Relaxed structures from a DFT study of interstitial Cr in Bi2Se3 (R-3m)

They can include metastable forms and reference structures, such as a clean host or a free molecule. Learned potentials proposed many of the starting structures, and made any amorphous part.

A periodic cell (Bi20CrSe30, charge +4, atomic moments summing to 1.9 μB), relaxed in r2SCAN+rVV10:
51
Lattice="-10.3616 3.5894 0 -4.1447 -4.7858 -9.76 -6.217 -5.9823 9.76" pbc="T T T"
Bi -12.42 -2.566 -7.923
Bi -8.309 -2.42 -7.852
Se -14.465 -3.574 -6.282
Se -10.362 -3.594 -6.287
Se -6.193 -3.54 -6.321
Se -12.454 0.187 -6.255
Se -16.618 -4.797 -3.574
Se -12.44 -4.775 -3.569
Se -8.27 -4.79 -3.586
Se -14.524 -1.204 -3.536
Se -10.329 -1.186 -3.539
Se -6.22 -1.22 -3.521
Bi -14.543 -5.957 -2.062
Bi -6.273 -5.998 -2.053
Bi -18.677 -5.97 -1.976
Bi -10.388 -5.956 -2.006
Bi -8.302 -2.452 -2.029
Bi -12.438 -2.374 -2.047
Bi -4.321 -2.474 -1.86
Bi -10.147 1.121 -1.89
Se -16.577 -7.178 -0.058
Se -8.288 -7.167 -0.07
Se -12.443 -7.133 -0.045
Se -14.422 -3.621 0.042
Se -10.354 -3.554 -0.016
Se -6.223 -3.606 -0.022
Se -4.144 -0.013 -0.03
Se -12.521 -0.051 0.069
Se -8.257 0.041 0.066
Bi -10.452 -8.423 1.71
Bi -16.539 -4.854 1.705
Bi -8.337 -4.691 1.751
Bi -12.59 -4.679 1.856
Bi -2.026 -1.154 1.937
Bi -14.354 -1.059 1.865
Bi -10.332 -1.226 1.999
Bi -6.134 -1.227 1.988
Se -14.541 -5.954 3.406
Se -6.391 -6.087 3.52
Se -10.185 -6.048 3.536
Se -12.467 -2.381 3.489
Se -8.262 -2.416 3.477
Se -4.075 -2.368 3.516
Cr -8.283 -7.184 4.272
Se -10.351 -3.59 6.21
Se -6.247 -3.567 6.242
Se -14.514 -3.641 6.255
Se -8.272 -7.202 6.567
Bi -12.349 -4.798 7.782
Bi -8.299 -4.595 7.897
Se -6.222 -5.98 9.739

A periodic cell (Bi20CrSe30, charge +2, atomic moments summing to 3.4 μB), relaxed in r2SCAN+rVV10 with forces of up to 0.11 eV/Å left:
51
Lattice="-10.3616 3.5894 0 -4.1447 -4.7858 -9.76 -6.217 -5.9823 9.76" pbc="T T T"
Bi -12.451 -2.438 -7.86
Bi -8.351 -2.324 -7.833
Se -12.534 0.063 -6.381
Se -10.367 -3.554 -6.27
Se -6.063 -3.483 -6.335
Se -14.471 -3.611 -6.245
Cr -4.137 -2.391 -4.886
Se -16.617 -4.767 -3.541
Se -8.306 -4.781 -3.539
Se -12.449 -4.748 -3.511
Se -10.317 -1.249 -3.499
Se -14.472 -1.014 -3.465
Se -6.109 -1.262 -3.389
Bi -18.677 -5.985 -1.991
Bi -10.4 -5.979 -1.983
Bi -14.546 -5.935 -1.99
Bi -6.288 -5.949 -2.021
Bi -12.344 -2.391 -1.918
Bi -8.288 -2.438 -1.901
Bi -10.292 1.123 -1.935
Bi -4.137 -2.377 -1.607
Se -12.488 -7.169 -0.097
Se -8.218 -7.119 -0.102
Se -10.372 3.527 -0.074
Se -16.562 -7.187 0.015
Se -14.471 -3.592 0.04
Se -10.389 -3.588 -0.048
Se -8.299 0.007 -0.021
Se -6.28 -3.65 0.094
Se -12.373 -0.01 0.091
Se -4.126 0.06 0.067
Bi -10.36 -8.392 1.597
Bi -12.516 -4.787 1.91
Bi -16.572 -4.741 1.893
Bi -8.212 -4.822 2.012
Bi -14.46 -1.203 1.978
Bi -10.317 -1.246 1.985
Bi -6.183 -1.193 1.985
Bi -1.999 -1.24 1.963
Se -10.388 -6.164 3.457
Se -6.194 -5.988 3.532
Se -14.543 -5.933 3.488
Se -12.412 -2.432 3.506
Se -8.243 -2.416 3.533
Se -4.112 -2.363 3.509
Se -10.39 -3.569 6.239
Se -6.242 -3.622 6.245
Se -8.433 -7.283 6.327
Se -14.494 -3.626 6.265
Bi -8.356 -4.742 7.79
Bi -12.409 -4.745 7.853

A periodic cell (Bi20CrSe30), relaxed in r2SCAN+rVV10 with forces of up to 0.12 eV/Å left:
51
Lattice="-10.3616 3.5894 0 -4.1447 -4.7858 -9.76 -6.217 -5.9823 9.76" pbc="T T T"
Bi -12.466 -2.362 -7.818
Bi -8.312 -2.353 -7.839
Se -10.356 -3.546 -6.279
Se -6.034 -3.463 -6.269
Se -14.464 -3.584 -6.246
Se -12.572 0.172 -6.153
Cr -4.13 -2.392 -4.896
Se -6.059 -1.373 -3.61
Se -14.454 -0.978 -3.58
Se -16.608 -4.762 -3.526
Se -12.44 -4.752 -3.512
Se -8.292 -4.765 -3.501
Se -10.302 -1.25 -3.514
Bi -18.667 -6.002 -1.987
Bi -14.531 -5.953 -1.965
Bi -10.396 -5.964 -1.959
Bi -6.259 -5.955 -1.989
Bi -12.385 -2.325 -2.017
Bi -8.241 -2.42 -1.891
Bi -10.331 1.154 -1.928
Bi -4.158 -2.402 -1.731
Se -12.474 -7.197 -0.105
Se -8.201 -7.107 -0.121
Se -10.354 -3.54 -0.072
Se -10.377 3.546 -0.078
Se -16.523 -7.251 -0.025
Se -8.338 0.072 0.016
Se -6.292 -3.663 0.11
Se -14.505 -3.638 0.061
Se -12.389 0.017 0.1
Se -4.13 0.042 0.074
Bi -10.335 -8.363 1.741
Bi -16.62 -4.759 1.878
Bi -12.471 -4.853 2
Bi -8.241 -4.825 1.984
Bi -14.465 -1.216 1.951
Bi -10.329 -1.228 1.959
Bi -6.2 -1.181 1.982
Bi -2.002 -1.2 1.981
Se -6.206 -6.007 3.494
Se -14.553 -5.93 3.498
Se -12.417 -2.43 3.503
Se -8.261 -2.424 3.519
Se -4.14 -2.368 3.491
Se -10.4 -6.183 3.582
Se -10.402 -3.592 6.24
Se -8.469 -7.308 6.264
Se -14.507 -3.636 6.269
Se -6.221 -3.619 6.261
Bi -12.397 -4.821 7.809
Bi -8.356 -4.78 7.774

A periodic cell (Bi20CrSe30, atomic moments summing to 3.5 μB), relaxed in r2SCAN+rVV10:
51
Lattice="-10.3616 3.5894 0 -4.1447 -4.7858 -9.76 -6.217 -5.9823 9.76" pbc="T T T"
Bi -12.443 -2.426 -7.862
Bi -8.326 -2.347 -7.836
Se -14.474 -3.59 -6.262
Se -10.364 -3.55 -6.285
Se -6.12 -3.52 -6.344
Se -12.553 0.08 -6.339
Cr -4.137 -2.388 -4.887
Se -16.598 -4.774 -3.514
Se -12.433 -4.76 -3.495
Se -8.279 -4.784 -3.504
Se -10.355 -1.237 -3.486
Se -6.088 -1.278 -3.43
Se -14.468 -1.094 -3.438
Bi -18.666 -5.988 -1.963
Bi -14.538 -5.953 -1.982
Bi -10.375 -5.97 -1.963
Bi -6.23 -5.971 -1.976
Bi -12.383 -2.394 -1.912
Bi -8.284 -2.429 -1.911
Bi -10.318 1.146 -1.931
Bi -4.128 -2.391 -1.64
Se -12.476 -7.157 -0.072
Se -8.241 -7.154 -0.063
Se -10.374 3.545 -0.054
Se -16.565 -7.2 -0.017
Se -14.539 -3.602 0.02
Se -10.322 -3.577 -0.028
Se -8.295 0.019 0.011
Se -4.125 0.041 0.048
Se -6.257 -3.615 0.054
Se -12.385 -0.023 0.066
Bi -10.37 -8.378 1.632
Bi -16.576 -4.752 1.903
Bi -12.479 -4.784 1.902
Bi -8.269 -4.798 1.965
Bi -14.486 -1.21 1.957
Bi -10.323 -1.228 1.975
Bi -6.194 -1.191 1.958
Bi -2.029 -1.223 1.956
Se -10.392 -6.081 3.427
Se -6.221 -5.985 3.496
Se -14.504 -5.944 3.478
Se -12.427 -2.421 3.488
Se -8.263 -2.407 3.507
Se -4.128 -2.38 3.488
Se -8.377 -7.248 6.337
Se -14.497 -3.631 6.28
Se -10.387 -3.59 6.256
Se -6.227 -3.605 6.267
Bi -8.327 -4.761 7.799
Bi -12.417 -4.756 7.855

A periodic cell (Bi20CrSe30, charge +6), relaxed in r2SCAN+rVV10 with forces of up to 0.20 eV/Å left:
51
Lattice="-10.3616 3.5894 0 -4.1447 -4.7858 -9.76 -6.217 -5.9823 9.76" pbc="T T T"
Bi -12.424 -2.575 -7.904
Bi -8.328 -2.427 -7.841
Se -14.467 -3.57 -6.26
Se -10.365 -3.596 -6.277
Se -6.186 -3.528 -6.336
Se -12.45 0.288 -6.176
Se -16.624 -4.817 -3.603
Se -12.44 -4.774 -3.594
Se -8.267 -4.784 -3.612
Se -14.519 -1.187 -3.559
Se -10.34 -1.186 -3.536
Se -6.217 -1.215 -3.52
Bi -14.554 -5.956 -2.112
Bi -6.298 -6.022 -2.082
Bi -12.467 -2.368 -2.1
Bi -18.69 -5.97 -1.994
Bi -10.38 -5.955 -2.042
Bi -8.309 -2.475 -2.031
Bi -4.332 -2.473 -1.858
Bi -10.128 1.093 -1.878
Se -8.257 -7.154 -0.095
Se -16.577 -7.16 -0.048
Se -12.416 -7.147 -0.043
Se -10.322 -3.564 0
Se -6.24 -3.622 -0.024
Se -4.166 -0.028 -0.039
Se -14.418 -3.659 0.076
Se -12.547 -0.059 0.087
Se -8.273 0.051 0.073
Bi -10.5 -8.464 1.647
Bi -16.501 -4.879 1.635
Bi -8.347 -4.628 1.682
Bi -12.605 -4.689 1.908
Bi -14.341 -1.066 1.901
Bi -10.353 -1.209 2.018
Bi -6.114 -1.221 2.001
Bi -2.028 -1.176 1.955
Se -14.557 -5.966 3.417
Se -12.47 -2.385 3.522
Se -8.275 -2.419 3.454
Se -4.076 -2.37 3.537
Se -10.089 -6.12 3.579
Se -6.481 -6.147 3.582
Cr -8.283 -7.189 4.326
Se -10.355 -3.603 6.2
Se -6.266 -3.576 6.227
Se -14.529 -3.657 6.256
Se -8.286 -7.202 6.542
Bi -12.342 -4.806 7.785
Bi -8.308 -4.572 7.898
Se -6.237 -5.961 9.738

A periodic cell (Bi20CrSe30, charge +6, atomic moments summing to 2 μB), relaxed in r2SCAN+rVV10:
51
Lattice="-10.3616 3.5894 0 -4.1447 -4.7858 -9.76 -6.217 -5.9823 9.76" pbc="T T T"
Bi -12.501 -2.444 -7.842
Bi -8.367 -2.306 -7.822
Se -10.396 -3.523 -6.255
Se -6.029 -3.433 -6.321
Se -12.642 0.152 -6.33
Se -14.475 -3.649 -6.227
Cr -4.145 -2.384 -4.878
Se -8.315 -4.751 -3.557
Se -16.623 -4.746 -3.588
Se -12.47 -4.725 -3.544
Se -10.281 -1.266 -3.5
Se -14.467 -0.986 -3.48
Se -6.004 -1.342 -3.436
Bi -6.293 -5.934 -2.063
Bi -18.666 -5.996 -2.032
Bi -10.407 -5.983 -2.031
Bi -14.551 -5.904 -2.02
Bi -12.316 -2.389 -1.957
Bi -8.288 -2.48 -1.882
Bi -10.263 1.107 -1.936
Bi -4.123 -2.391 -1.556
Se -12.513 -7.198 -0.15
Se -8.252 -7.125 -0.148
Se -10.358 -3.583 -0.115
Se -16.539 -7.235 -0.01
Se -8.32 0.058 0.005
Se -14.512 -3.597 0.097
Se -6.255 -3.65 0.136
Se -12.351 0.014 0.139
Se -4.118 0.035 0.089
Bi -10.377 -8.377 1.549
Bi -12.551 -4.785 1.944
Bi -16.577 -4.697 1.872
Bi -8.205 -4.829 2.05
Bi -10.308 -1.274 2.011
Bi -14.457 -1.201 2.016
Bi -6.186 -1.185 2.035
Bi -2.004 -1.245 1.996
Se -10.404 -6.188 3.459
Se -6.19 -6.016 3.545
Se -14.584 -5.912 3.492
Se -12.394 -2.454 3.53
Se -8.236 -2.436 3.579
Se -4.122 -2.338 3.554
Se -6.224 -3.653 6.2
Se -10.379 -3.537 6.226
Se -8.478 -7.344 6.314
Se -14.45 -3.662 6.254
Bi -12.354 -4.736 7.845
Bi -8.342 -4.738 7.76
Se -16.583 -2.435 9.674

A periodic cell (Bi20CrSe30, charge +1, atomic moments summing to 4.1 μB), relaxed in r2SCAN+rVV10:
51
Lattice="-10.3616 3.5894 0 -4.1447 -4.7858 -9.76 -6.217 -5.9823 9.76" pbc="T T T"
Bi -12.445 -2.432 -7.854
Bi -8.328 -2.347 -7.823
Se -10.37 -3.559 -6.267
Se -6.123 -3.522 -6.327
Se -12.556 0.074 -6.336
Se -14.479 -3.594 -6.248
Cr -4.137 -2.388 -4.887
Se -16.605 -4.777 -3.528
Se -12.441 -4.763 -3.505
Se -8.294 -4.79 -3.517
Se -10.354 -1.239 -3.5
Se -6.085 -1.272 -3.433
Se -14.475 -1.102 -3.448
Bi -18.665 -5.989 -1.97
Bi -14.539 -5.956 -1.982
Bi -10.379 -5.976 -1.971
Bi -6.238 -5.974 -1.978
Bi -12.387 -2.394 -1.924
Bi -8.285 -2.434 -1.92
Bi -10.315 1.147 -1.943
Bi -4.127 -2.392 -1.649
Se -12.488 -7.158 -0.068
Se -8.249 -7.155 -0.059
Se -10.373 3.547 -0.053
Se -16.573 -7.196 -0.011
Se -14.542 -3.596 0.02
Se -10.319 -3.584 -0.029
Se -8.286 0.016 0.004
Se -4.126 0.04 0.047
Se -6.249 -3.615 0.052
Se -12.373 -0.022 0.062
Bi -10.371 -8.377 1.64
Bi -12.475 -4.786 1.914
Bi -16.575 -4.745 1.914
Bi -8.261 -4.795 1.968
Bi -14.482 -1.206 1.965
Bi -10.322 -1.226 1.975
Bi -6.197 -1.191 1.965
Bi -2.029 -1.226 1.96
Se -10.385 -6.073 3.437
Se -6.206 -5.979 3.51
Se -14.506 -5.943 3.492
Se -12.419 -2.418 3.498
Se -8.256 -2.405 3.522
Se -4.125 -2.376 3.503
Se -10.381 -3.586 6.241
Se -8.373 -7.245 6.32
Se -14.491 -3.621 6.261
Se -6.23 -3.609 6.25
Bi -8.326 -4.758 7.794
Bi -12.414 -4.749 7.846

A periodic cell (Bi20CrSe30, charge +3, atomic moments summing to 2.7 μB), relaxed in r2SCAN+rVV10:
51
Lattice="-10.3616 3.5894 0 -4.1447 -4.7858 -9.76 -6.217 -5.9823 9.76" pbc="T T T"
Bi -12.49 -2.445 -7.846
Bi -8.371 -2.319 -7.842
Se -10.381 -3.543 -6.275
Se -6.025 -3.455 -6.327
Se -12.602 0.133 -6.315
Se -14.469 -3.635 -6.242
Cr -4.138 -2.391 -4.884
Se -16.624 -4.761 -3.551
Se -12.447 -4.751 -3.521
Se -8.319 -4.764 -3.539
Se -10.304 -1.258 -3.496
Se -6.041 -1.331 -3.453
Se -14.461 -0.994 -3.468
Bi -18.685 -5.987 -2.001
Bi -10.412 -5.995 -1.991
Bi -6.304 -5.952 -2.032
Bi -14.554 -5.92 -1.994
Bi -8.294 -2.475 -1.891
Bi -12.328 -2.396 -1.946
Bi -10.273 1.118 -1.926
Bi -4.126 -2.391 -1.575
Se -12.499 -7.176 -0.118
Se -8.208 -7.117 -0.115
Se -10.364 -3.587 -0.092
Se -10.376 3.522 -0.079
Se -16.546 -7.22 -0.008
Se -8.316 0.039 0.001
Se -6.29 -3.651 0.106
Se -14.496 -3.592 0.084
Se -12.361 -0.003 0.111
Se -4.123 0.066 0.073
Bi -10.37 -8.377 1.567
Bi -12.532 -4.784 1.938
Bi -16.57 -4.705 1.882
Bi -8.197 -4.818 2.023
Bi -10.307 -1.262 1.988
Bi -14.447 -1.184 1.985
Bi -6.175 -1.192 1.994
Bi -1.993 -1.247 1.964
Se -10.399 -6.185 3.46
Se -6.181 -6.004 3.53
Se -14.557 -5.922 3.485
Se -12.414 -2.431 3.515
Se -8.235 -2.42 3.544
Se -4.108 -2.347 3.522
Se -6.246 -3.636 6.231
Se -10.392 -3.546 6.235
Se -8.47 -7.311 6.32
Se -14.48 -3.637 6.269
Bi -12.369 -4.737 7.838
Bi -8.361 -4.736 7.789

A periodic cell (Bi20CrSe30, charge +5, atomic moments summing to 1.2 μB), relaxed in r2SCAN+rVV10 with forces of up to 0.14 eV/Å left:
51
Lattice="-10.3616 3.5894 0 -4.1447 -4.7858 -9.76 -6.217 -5.9823 9.76" pbc="T T T"
Bi -12.418 -2.578 -7.914
Bi -8.318 -2.42 -7.854
Se -14.472 -3.568 -6.272
Se -10.36 -3.595 -6.28
Se -6.192 -3.527 -6.333
Se -12.468 0.225 -6.246
Se -16.623 -4.804 -3.588
Se -12.444 -4.771 -3.578
Se -8.265 -4.792 -3.602
Se -14.516 -1.192 -3.538
Se -10.328 -1.189 -3.544
Se -6.212 -1.203 -3.518
Bi -14.551 -5.953 -2.079
Bi -6.281 -6.007 -2.065
Bi -12.442 -2.367 -2.067
Bi -18.683 -5.962 -1.991
Bi -10.383 -5.949 -2.022
Bi -8.3 -2.463 -2.035
Bi -4.321 -2.471 -1.851
Bi -10.144 1.108 -1.894
Se -16.583 -7.162 -0.051
Se -8.284 -7.16 -0.084
Se -12.432 -7.142 -0.047
Se -10.33 -3.557 0
Se -6.228 -3.61 -0.028
Se -4.159 -0.015 -0.033
Se -14.415 -3.626 0.057
Se -12.52 -0.052 0.083
Se -8.258 0.046 0.067
Bi -10.466 -8.427 1.678
Bi -16.523 -4.858 1.688
Bi -8.33 -4.674 1.732
Bi -12.59 -4.675 1.88
Bi -14.342 -1.061 1.881
Bi -10.339 -1.217 2.009
Bi -6.13 -1.232 2.007
Bi -2.029 -1.161 1.952
Se -14.546 -5.964 3.41
Se -10.143 -6.079 3.527
Se -12.466 -2.382 3.508
Se -8.268 -2.428 3.482
Se -4.079 -2.371 3.533
Se -6.416 -6.089 3.557
Cr -8.273 -7.19 4.29
Se -14.514 -3.641 6.246
Se -10.344 -3.591 6.207
Se -6.263 -3.566 6.231
Se -8.272 -7.213 6.563
Bi -12.34 -4.794 7.781
Bi -8.305 -4.593 7.898
Se -6.236 -5.982 9.732

A periodic cell (Bi38CrSe57, charge +2, atomic moments summing to 3.4 μB), relaxed in r2SCAN+rVV10:
96
Lattice="-4.1447 9.5717 -9.76 -14.5063 3.5894 0 -4.1447 11.9646 9.76" pbc="T T T"
Bi -6.191 8.388 -7.764
Bi -12.433 11.949 -7.824
Bi -16.584 11.965 -7.83
Bi -8.284 11.988 -7.776
Se -14.51 10.771 -6.27
Se -6.191 10.796 -6.251
Se -16.557 14.37 -6.291
Se -12.425 14.357 -6.283
Se -8.3 14.4 -6.274
Se -4.122 7.163 -6.247
Se -10.364 10.786 -6.236
Se -10.388 5.955 -3.508
Se -6.215 5.965 -3.523
Se -16.574 9.57 -3.488
Se -12.455 9.59 -3.512
Se -8.294 9.57 -3.527
Se -4.125 9.569 -3.525
Se -14.525 13.204 -3.501
Se -10.369 13.207 -3.507
Se -6.208 13.181 -3.525
Se -8.259 16.746 -3.471
Se -16.563 16.769 -3.498
Se -12.426 16.933 -3.448
Bi -8.295 4.763 -1.983
Bi -10.387 8.363 -1.995
Bi -6.216 8.36 -1.998
Bi -16.591 11.963 -1.951
Bi -12.453 11.998 -1.977
Bi -8.295 11.978 -1.995
Bi -18.659 15.554 -1.987
Bi -12.452 4.78 -1.91
Bi -4.146 4.801 -1.936
Bi -14.499 8.376 -1.928
Bi -6.203 15.539 -1.915
Bi -14.561 15.581 -1.934
Bi -10.284 15.564 -1.9
Bi -16.586 19.135 -1.888
Bi -8.256 19.112 -1.89
Bi -12.427 19.155 -1.581
Se -8.285 7.13 -0.078
Se -10.393 10.791 -0.068
Se -6.183 10.797 -0.073
Se -10.355 3.609 0.021
Se -6.217 3.589 0
Se -2.079 3.571 -0.02
Se -12.42 7.188 -0.006
Se -4.141 7.192 -0.021
Se -14.482 10.767 0.009
Se -16.56 14.393 -0.035
Se -12.404 14.35 0.036
Se -8.315 14.364 -0.032
Se -18.669 17.913 0.035
Se -20.747 21.536 -0.006
Se -16.581 21.524 0.02
Se -8.303 21.528 0.008
Se -14.54 17.919 0.074
Se -10.329 17.924 0.071
Se -12.438 21.585 0.079
Bi -8.296 9.56 1.586
Bi -10.336 5.941 1.901
Bi -6.234 5.948 1.893
Bi -14.488 5.988 1.911
Bi -16.59 9.59 1.916
Bi -12.466 9.604 1.894
Bi -4.136 9.58 1.889
Bi -10.437 13.149 1.904
Bi -6.162 13.133 1.936
Bi -14.519 13.178 1.916
Bi -12.428 16.738 1.995
Bi -8.272 16.717 1.98
Bi -16.571 16.753 1.987
Bi -18.639 20.342 1.952
Bi -14.508 20.356 1.999
Se -6.288 8.425 3.392
Se -10.229 8.45 3.43
Se -14.498 8.394 3.461
Se -8.292 11.777 3.454
Se -16.6 11.974 3.464
Se -12.464 11.971 3.474
Se -18.664 15.534 3.498
Se -14.516 15.536 3.524
Se -10.356 15.508 3.509
Se -6.198 15.512 3.502
Se -16.599 19.148 3.527
Se -12.43 19.146 3.527
Cr -8.28 9.566 4.885
Se -6.344 10.693 6.335
Se -14.483 10.76 6.296
Se -16.587 14.339 6.299
Se -12.424 14.315 6.273
Se -8.296 14.358 6.284
Se -18.671 17.936 6.292
Se -10.286 10.715 6.368
Bi -14.495 13.144 7.845
Bi -10.345 13.194 7.865
Bi -6.24 13.204 7.861

A periodic cell (Bi38CrSe57, charge +1, atomic moments summing to 4.1 μB), relaxed in r2SCAN+rVV10:
96
Lattice="-4.1447 9.5717 -9.76 -14.5063 3.5894 0 -4.1447 11.9646 9.76" pbc="T T T"
Se -4.151 9.568 -9.745
Bi -6.198 8.381 -7.771
Bi -16.581 11.962 -7.823
Bi -12.438 11.952 -7.82
Bi -8.286 11.983 -7.781
Se -14.508 10.768 -6.263
Se -16.569 14.369 -6.28
Se -12.438 14.36 -6.275
Se -8.305 14.392 -6.269
Se -4.125 7.168 -6.243
Se -10.366 10.784 -6.239
Se -6.199 10.791 -6.248
Se -10.379 5.96 -3.513
Se -6.213 5.967 -3.522
Se -16.576 9.572 -3.496
Se -12.454 9.584 -3.517
Se -8.293 9.575 -3.526
Se -4.132 9.573 -3.523
Se -14.527 13.193 -3.505
Se -10.364 13.196 -3.51
Se -6.21 13.181 -3.521
Se -16.561 16.769 -3.508
Se -8.278 16.755 -3.485
Se -12.428 16.844 -3.435
Bi -8.293 4.767 -1.98
Bi -10.381 8.371 -1.989
Bi -6.211 8.369 -1.99
Bi -12.452 11.994 -1.977
Bi -8.29 11.979 -1.984
Bi -18.642 15.565 -1.984
Bi -12.442 4.778 -1.921
Bi -4.141 4.799 -1.942
Bi -14.502 8.378 -1.936
Bi -16.589 11.964 -1.944
Bi -14.53 15.563 -1.925
Bi -10.32 15.557 -1.911
Bi -6.208 15.552 -1.93
Bi -16.582 19.129 -1.912
Bi -8.261 19.122 -1.907
Bi -12.422 19.145 -1.639
Se -8.292 7.145 -0.064
Se -10.395 10.789 -0.064
Se -6.188 10.788 -0.06
Se -10.355 3.596 0.008
Se -6.217 3.588 -0.001
Se -2.079 3.584 -0.008
Se -12.427 7.183 -0.014
Se -4.154 7.189 -0.019
Se -14.5 10.773 -0.006
Se -16.585 14.368 -0.003
Se -12.431 14.362 0.008
Se -8.29 14.353 -0.007
Se -18.644 17.938 0.003
Se -20.728 21.532 0.006
Se -16.569 21.526 0.018
Se -14.535 17.928 0.06
Se -10.326 17.926 0.065
Se -12.431 21.569 0.063
Bi -8.3 9.568 1.641
Bi -14.498 5.99 1.922
Bi -10.355 5.955 1.912
Bi -6.239 5.955 1.907
Bi -16.593 9.586 1.919
Bi -12.46 9.593 1.908
Bi -4.139 9.585 1.911
Bi -14.514 13.165 1.929
Bi -10.401 13.158 1.912
Bi -6.193 13.151 1.925
Bi -18.641 20.34 1.945
Bi -16.587 16.742 1.984
Bi -12.434 16.737 1.984
Bi -8.271 16.723 1.978
Bi -14.512 20.347 1.989
Se -10.277 8.43 3.436
Se -6.306 8.42 3.432
Se -8.293 11.866 3.437
Se -14.508 8.397 3.472
Se -16.595 11.971 3.478
Se -12.444 11.961 3.485
Se -18.667 15.535 3.507
Se -14.514 15.536 3.52
Se -10.359 15.52 3.509
Se -6.196 15.522 3.505
Se -16.591 19.143 3.523
Se -12.431 19.14 3.526
Cr -8.281 9.568 4.884
Se -10.268 10.72 6.327
Se -6.297 10.714 6.328
Se -14.489 10.762 6.281
Se -16.576 14.337 6.288
Se -12.419 14.322 6.268
Se -8.285 14.355 6.273
Se -18.66 17.936 6.28
Bi -14.492 13.147 7.841
Bi -6.223 13.191 7.849
Bi -10.339 13.185 7.851

A periodic cell (Bi38CrSe57, charge +3, atomic moments summing to 2.7 μB), relaxed in r2SCAN+rVV10:
96
Lattice="-4.1447 9.5717 -9.76 -14.5063 3.5894 0 -4.1447 11.9646 9.76" pbc="T T T"
Bi -12.441 11.917 -7.827
Bi -16.594 11.961 -7.825
Bi -8.28 11.979 -7.75
Bi -6.188 8.387 -7.745
Se -14.519 10.761 -6.268
Se -12.436 14.316 -6.276
Se -16.561 14.366 -6.284
Se -8.321 14.406 -6.26
Se -4.121 7.163 -6.232
Se -10.365 10.781 -6.225
Se -6.183 10.793 -6.234
Se -10.393 5.958 -3.525
Se -6.211 5.972 -3.534
Se -16.562 9.58 -3.492
Se -12.454 9.589 -3.526
Se -8.29 9.569 -3.542
Se -4.121 9.555 -3.535
Se -14.534 13.207 -3.503
Se -10.364 13.211 -3.515
Se -6.209 13.177 -3.541
Se -8.25 16.736 -3.485
Se -16.567 16.756 -3.515
Se -12.429 16.947 -3.445
Bi -8.296 4.772 -2.009
Bi -10.388 8.364 -2.012
Bi -6.222 8.359 -2.006
Bi -16.603 11.965 -1.954
Bi -12.448 11.998 -1.992
Bi -8.297 11.974 -2.011
Bi -18.672 15.543 -1.998
Bi -14.562 15.585 -1.953
Bi -12.45 4.78 -1.914
Bi -4.134 4.834 -1.934
Bi -14.488 8.378 -1.933
Bi -6.193 15.532 -1.933
Bi -10.261 15.56 -1.893
Bi -16.582 19.099 -1.903
Bi -8.232 19.096 -1.901
Bi -12.404 19.152 -1.547
Se -8.285 7.117 -0.083
Se -10.407 10.802 -0.079
Se -6.173 10.806 -0.075
Se -10.349 3.624 0.036
Se -6.215 3.589 0
Se -2.083 3.555 -0.036
Se -12.411 7.189 0
Se -4.153 7.205 0
Se -14.467 10.758 0.031
Se -12.413 14.348 0.041
Se -16.591 14.385 -0.001
Se -8.305 14.367 -0.038
Se -18.636 17.92 0.002
Se -20.758 21.546 -0.029
Se -16.567 21.51 0
Se -8.31 21.527 0.002
Se -14.548 17.909 0.077
Se -10.312 17.914 0.082
Se -12.435 21.599 0.085
Bi -8.316 9.563 1.553
Bi -10.339 5.915 1.902
Bi -6.274 5.931 1.918
Bi -14.487 5.988 1.915
Bi -16.61 9.602 1.933
Bi -12.488 9.619 1.902
Bi -4.139 9.616 1.904
Bi -14.527 13.185 1.933
Bi -10.459 13.154 1.898
Bi -6.159 13.129 1.955
Bi -12.424 16.742 2.013
Bi -8.272 16.718 1.995
Bi -16.557 16.762 1.999
Bi -18.624 20.34 1.955
Bi -14.5 20.357 2.009
Se -6.376 8.463 3.448
Se -14.507 8.399 3.467
Se -10.178 8.481 3.454
Se -8.289 11.765 3.451
Se -16.617 11.976 3.478
Se -12.471 11.978 3.487
Se -18.659 15.548 3.517
Se -14.513 15.539 3.541
Se -10.357 15.505 3.518
Se -6.186 15.508 3.504
Se -12.43 19.147 3.543
Se -16.6 19.161 3.536
Cr -8.284 9.568 4.886
Se -10.198 10.678 6.315
Se -6.394 10.661 6.312
Se -14.464 10.757 6.282
Se -16.575 14.335 6.293
Se -12.4 14.309 6.262
Se -8.283 14.399 6.276
Se -18.665 17.938 6.285
Bi -14.473 13.132 7.829
Bi -10.301 13.213 7.843
Bi -6.235 13.23 7.859

A periodic cell (Bi20CrSe30, charge +3, net moment 3 μB), relaxed in HSE06:
51
Lattice="-10.3616 3.5894 0 -4.1447 -4.7858 -9.76 -6.217 -5.9823 9.76" pbc="T T T"
Bi -12.496 -2.445 -7.85
Bi -8.366 -2.313 -7.849
Se -6.011 -3.454 -6.359
Se -14.464 -3.647 -6.277
Se -10.376 -3.545 -6.32
Se -12.61 0.14 -6.345
Cr -4.14 -2.393 -4.885
Se -16.631 -4.756 -3.511
Se -8.328 -4.773 -3.497
Se -12.443 -4.747 -3.486
Se -10.301 -1.273 -3.446
Se -6.031 -1.335 -3.423
Se -14.467 -0.98 -3.441
Bi -18.692 -5.985 -1.995
Bi -10.419 -5.994 -1.981
Bi -14.551 -5.914 -1.988
Bi -6.308 -5.944 -2.018
Bi -8.284 -2.483 -1.884
Bi -12.334 -2.394 -1.939
Bi -10.277 1.117 -1.918
Bi -4.134 -2.389 -1.57
Se -12.493 -7.181 -0.121
Se -8.209 -7.117 -0.118
Se -10.363 -3.579 -0.1
Se -10.378 3.524 -0.081
Se -16.537 -7.226 -0.01
Se -8.323 0.045 0.004
Se -6.29 -3.652 0.109
Se -14.496 -3.6 0.092
Se -12.368 0.002 0.113
Se -4.122 0.065 0.074
Bi -10.366 -8.382 1.562
Bi -12.529 -4.787 1.931
Bi -16.574 -4.698 1.877
Bi -8.189 -4.823 2.011
Bi -10.311 -1.265 1.982
Bi -1.981 -1.251 1.958
Bi -14.444 -1.186 1.972
Bi -6.169 -1.199 1.987
Se -10.39 -6.199 3.432
Se -14.559 -5.907 3.442
Se -6.172 -5.997 3.49
Se -12.42 -2.432 3.478
Se -8.23 -2.423 3.504
Se -4.101 -2.351 3.485
Se -14.484 -3.636 6.31
Se -6.253 -3.633 6.268
Se -10.395 -3.533 6.271
Se -8.488 -7.316 6.352
Bi -12.365 -4.736 7.842
Bi -8.372 -4.733 7.795
